| formula | space group | case | measured | functional | atomic volume [Å³/atom] |
|---|---|---|---|---|---|
| Ge3Si2 | Imm2 | - | - | HSE06 | 21.7 |
| rhombohedral HgZn3SeTe3 | R3m, No. 160 | - | - | r²SCAN | 28.7 |
| cubic VRh3 | Pm-3m, No. 221 | -2.4% uniaxial strain along [001] | unstrained VRh3 (Pm-3m): volume = 13.66 Å³/atom (diffraction) | HSE06 | 13.1 |
| rhombohedral In5Ga2P5As2 | R3m, No. 160 | at 1 GPa | - | r2SCAN+D3(BJ)-ATM | 24.3 |